- TiAgCoAl (Pmmm): PET-OMat-S (machine-learned potential) compression modulus 133 GPa
- Cu2InAlO4 (P2/m), -1.6% (001) biaxial strain: LDA calculated lowest direct bandgap 1.024 eV
- IrCoGeSi (P21), -3% (001) biaxial strain: PBE calculated band gap 0.00 eV
- TiS2, sheet: PBE mean in-plane stiffness (2D Young's modulus) 73.86 N/m
- LuLa4Sc3Si4 (C2/m), +1% uniaxial strain along [001], other dimensions held: PBEsol mean NN distance 2.974 Å, shortest center-to-vertex distance in the Sc coordination polyhedron 2.869 Å, maximum distance from Sc to its first-shell neighbors 3.080 Å
- Sn2SSe3 (P3m1): LDA calculated band gap 0.36 eV
- Ti6GaBSb (P-6), external pressure of 16 GPa: r2SCAN density of states within about 0.2 eV of the Fermi energy 0.535 states/eV per atom
- NaLiCu2Se2 (P4mm), uniaxially strained by -3% along [001]: r2SCAN calculated band gap 0.96 eV
- 2H-WSSe, +1% (0001) biaxial strain: GW (G0W0 from PBE) calculated band gap 1.13 eV [measured: WSSe (P3m1): optical gap 1.84 eV (film, 1 layer, photoluminescence band centre)]
- Na6CdI8 (Fm-3m): PET-OMAD-S (machine-learned potential) polycrystalline longitudinal sound velocity 2.485 km/s, vt (polycrystal) 1.518 km/s, Debye temperature (elastic) 152.9 K
- WMoSSe3 (P3m1): PBE+D3(BJ) a-axis length 3.246 Å, c-axis length 25.20 Å, ρ 7.924 g/cm3, mean NN distance 2.490 Å, shortest center-to-vertex distance in the Mo coordination polyhedron 2.413 Å, maximum distance from Mo to its first-shell neighbors 2.529 Å
- FeCoNi2 (R3m): MACE-MPA-0 (machine-learned potential) (remark: without LO-TO splitting) highest-frequency Γ mode without LO–TO splitting 241 cm⁻¹